r2SCAN predicts that Sc2BiO in P4/nmm has an E_form of -2.00 eV per atom.
r2SCAN gives a (121)-oriented ordered AgGa0.5Al0.5Te2 surface in I-4 a surface energy σ of 0.40 J/m2.
r2SCAN gives Ca3PbSe4 in Pmmm an energy separation to the next conduction band at the CBM of 0.39 eV, a closest approach in energy of the top valence band to the next lower band around the VBM of 0.99 eV, an effective hole mass mh* along the direction of smallest mass of 0.19 mₑ, a hole effective mass in the heaviest direction of 1.33 mₑ, an abs(Ev↑ − Ev↓) of 0.00 eV and a splitting between the top two valence bands at the VBM of 1.10 eV.
r2SCAN gives a (01-18)-oriented Nb2Ru3Ge2 surface in R3m (remark: may be polar) a surface energy σ of 2.24 J/m2.
HSE06 gives AgCuZnSiTe4 in I-4 a calculated smallest valence-to-conduction band separation at the same k-point of 0.98 eV.
r2SCAN gives KSbO3-type Bi3Ir3O11 (remark: the magnetic order is undecided) a total magnetic moment per atom of 0.00 μB per atom.
Experiment gives ZnP2 (P21/c) a band gap of 1.6 eV (beta, monoclinic, exciton optical spectroscopy). evGW0 gives β-ZnP2 a calculated E_gap of 1.66 eV.
PBEsol predicts that Mo16Ni31Ir in Fmm2 has a compression modulus of 264 GPa.
HSE06 gives Pt2Sc2O7 in Fd-3m a calculated smallest valence-to-conduction band separation at the same k-point of 4.06 eV and a calculated band gap with SOC of 3.49 eV.
r2SCAN predicts that Rh2TaGa in Fm-3m (remark: the magnetic order is undecided) has a total magnetic moment per atom of 0.15 μB per atom.
r2SCAN predicts that NaCo2Ga3 in Cmcm has a calculated E_gap of 0.00 eV.
r2SCAN predicts that the (10-2) surface of Ti5NbC3 in C2/m has a workfunction of 3.89 eV.
r2SCAN gives a (101)-oriented Fe5Si2B surface in I4/mcm a r2SCAN-calculated hydrogen adsorption energy ΔE_H of -0.63 eV, a r2SCAN-calculated sulfur adsorption energy ΔE_S of -2.05 eV and a difference in adsorption energies (H minus S) at the r²SCAN level of 1.42 eV.
r2SCAN gives a (210)-oriented HfGe surface in Pnma a workfunction of 4.17 eV.
r2SCAN+rVV10, averaged at 300 K gives chalcopyrite BeGeAs2 a ⟨mh*⟩ of 0.32 mₑ.
r2SCAN gives a (110)-oriented Ta3In surface in Pm-3n (remark: on (110), next to Ta) an adsorption energy ΔE_ads of H2O dissociated into neighboring fragments, calculated with r2SCAN of -2.91 eV.
r2SCAN+rVV10 predicts that Bi3InTa4O16 in P1 has an E_form of -2.51 eV per atom.
r2SCAN predicts that La2IrZn3 in Cm has a mass per unit volume of 8.59 g/cm³, a formation energy with respect to competing phases of 28 meV atom⁻¹, a cohesive energy of the solid of 3.75 eV per atom and a DOS(EF) of 0.57 per eV per atom.
r2SCAN predicts that Tb4CBi2 in I4/mmm (remark: 4f moments left out) has a total magnetic moment per atom of 0.00 μB per atom.
r2SCAN predicts that ZrNb3N4 in P-6m2 has a volume of 11.2 Å^3/atom.
r2SCAN gives a (10-11)-oriented LaGa2 surface in P6/mmm a workfunction of 3.63 eV.
r2SCAN+rVV10 predicts that Ag2CdSnSe3S in Cm has a total magnetic moment per atom of 0.00 μB per atom.
r2SCAN gives La2GaTe in Cmcm a mass per unit volume of 6.25 g/cm³, a formation energy with respect to competing phases of 34 meV atom⁻¹, a cohesive energy of the solid of 4.50 eV per atom and a DOS(EF) of 0.36 per eV per atom.
r2SCAN+D4 predicts that Bi2GeTe4 in R-3m has an energy per unit area required to peel a layer from the bulk of 15.4 meV Å⁻² and an E_exf (no vdW term) of 4.69 meV Å⁻².